Simulation summary

Crystal  Space group  System  observed  Theory  Result
Ag3RbTe2  C2/m, No. 12  -  -  r²SCAN+rVV10  formation energy -0.5 eV/atom
gadolinium sesquichloride  C2/m, No. 12  -  -  GGA-PBE  formation energy -1.9 eV/atom
lithium niobate  Cmcm, No. 63  -  LiNbO3 (R3c): smallest direct gap 4.12 eV (optical absorption)  HSE  calculated least direct gap 3.76 eV
Ni2AsO6  P312, No. 149  -  -  r²SCAN+U  formation energy -1.0 eV/atom
CrFeF6  P21/c, No. 14  -  -  r²SCAN+U  largest atomic moment 4.08 μB; magnetisation 0.00 T; lead of parallel spins over the best other order -60 meV per magnetic atom
VFePb2O6  P4/mmm, No. 123  -  -  r²SCAN+U  volume 12 Å³/atom
Li6CdSe4  P-42m  -  -  HSEsol  volume 19 Å³/atom
ThLi2N2  P-3m1, No. 164  gap: HSE06, wavelength: 589, thickness: 500  -  r²SCAN with independent particles and HSE06's gap, at 589 nm  refractive index at 589 nm, if that lies below the direct gap 2.54; birefringence at 589 nm, if that lies below the direct gap 0.272
AlNaS2  R-3m, No. 166  -  -  r²SCAN+rVV10  magnetic moment 0.0 μB/atom
PbBeF4  P21/m  -  -  r²SCAN+rVV10  magnetic moment 0.0 μB/atom
Al4ScLu2Gd  P4/mmm, No. 123  -  -  r²SCAN  density 6.39 g/cm³; cohesive energy 4.31 eV/atom; states at Fermi level 0.34 per eV per atom
Co3Fe2Y  P6/mmm, No. 191  -  -  r²SCAN  calculated band gap 0.0 eV
NiRb2As2  I4/m, No. 87  -  -  r²SCAN  density 3.75 g/cm³; cohesive energy 2.78 eV/atom
VMg2N3  Cmc21, No. 36  -  -  derived from the RPA on formation and cohesion (on PBEsol's orbitals)  formation energy per N atom by the RPA -1.93 eV
Zn2PdNiMn  P2/m, No. 10  -  -  r²SCAN  density 8.85 g/cm³; energy above competing phases 42 meV/atom; cohesive energy 3.33 eV/atom; states at Fermi level 0.31 per eV per atom
marcasite sodium superoxide  -  -  -  r²SCAN+rVV10  largest atomic moment 0.31 μB; magnetisation 0.00 T; lead of parallel spins over the best other order -10 meV per magnetic atom
Dy2MgRh  Fm-3m  -  -  r²SCAN  formation energy -0.4 eV/atom
ZnFeMn2  Cmmm, No. 65  -  -  r²SCAN  largest atomic moment 3.61 μB; magnetisation 0.00 T; size of the spin polarisation at Fermi level 0.0 %; lead of parallel spins over the best other order -37 meV per magnetic atom
Pd3S4Cl2  P-1  -  -  rev-vdW-DF2  magnetic moment 0.0 μB/atom
tetragonal yttrium oxyfluoride  P4/nmm, No. 129  -  -  HSE  magnetic moment 0.0 μB/atom
InAuPtSc  F-43m, No. 216  -  -  GGA-PBE  magnetic moment 0.0 μB/atom
FeBa3O5  Pnma, No. 62  -  -  r²SCAN+U  density 5.62 g/cm³; energy above competing phases 42 meV/atom
Rb2AgVTe4  Fddd  -  -  GGA-PBE  volume 38 Å³/atom
cesium permanganate  I41/amd, No. 141  -  -  HSE  calculated band gap 3.4 eV